1. beta′-CuZn: PBEsol elastic tensor component C44 97.71 GPa, polycrystalline Poisson's ratio ν (Hill average) 0.371 [expt.: C44 82.4 GPa (experiment), Poisson's ratio 0.356 (298 K, adiabatic, Hill average of single-crystal elastic constants, ultrasonic)]
2. Na₆GeSO₈ (I4₁/amd, No. 141): MACE-MPA-0 (machine-learned potential) compression modulus 44 GPa
3. Pt₂Mg₃ (P3̄m1, No. 164): HSE06 elastic tensor component C33 164.3 GPa, elastic tensor component C44 34.10 GPa, polycrystalline Poisson's ratio ν (Hill average) 0.326, vL (polycrystal) 4.073 km/s, isotropic aggregate VS 2.069 km/s, Debye temperature from elastic constants 261.1 K
4. Y₂OsPt₃Si₄ (P4̄m2, No. 115): r2SCAN E_f -1.12 eV atom⁻¹